When SrCuScS3 (space group Cmcm) is calculated with r²SCAN, the volume is 20.1 Å³/atom. We ran GGA-PBE on antiperovskite Rb3AuO (space group Pm-3m) and found that its volume is 35.3 Å³/atom. Experiment gives it a volume of 33.29 Å³/atom (diffraction). When rhombohedral CrMoO3 (space group R-3) is calculated with r2SCAN+U, the volume is 10.8 Å³/atom. When rhombohedral NaTlF2 (space group R-3m) is calculated with r²SCAN, the volume is 16.3 Å³/atom. When KHBPO5 (space group Cc) is calculated with r²SCAN, the volume is 11.8 Å³/atom. We ran r2SCAN+U on triclinic Li2NiCoO4 (space group P-1) and found that its volume is 8.2 Å³/atom. We ran r²SCAN on tetragonal Ca2LaGe2Si2 (space group P-4m2) and found that its volume is 23.6 Å³/atom. We ran r2SCAN+U on monoclinic ZnCoO(PO4) (space group C2/c) and found that its volume is 10.9 Å³/atom. When rhombohedral CaNi12B6 (space group R-3m) is calculated with r²SCAN, the volume is 9.9 Å³/atom. In the lab, it shows a volume of 10.22 Å³/atom (diffraction). We ran r²SCAN on cubic NiBe5 (space group F-43m) (spin-unpolarized) and found that its volume is 8.1 Å³/atom. When tetragonal K2MgPdF6 (space group P4/mmm) is calculated with r²SCAN, the volume is 14.2 Å³/atom. We ran r2SCAN+U on Na7Mn2Cl9F2 (space group Immm) and found that its volume is 21.3 Å³/atom. We ran r2SCAN+rVV10 on YScSb (space group P4/nmm) and found that its volume is 25.4 Å³/atom. We ran PBE+U on monoclinic CrVF5 (space group C2/c) and found that its volume is 14.2 Å³/atom. When monoclinic TaNbO5 (space group Cc) is calculated with r2SCAN+rVV10, the volume is 11.8 Å³/atom. When monoclinic NaGeVO5 (space group C2/c) is calculated with r²SCAN, the volume is 11.5 Å³/atom.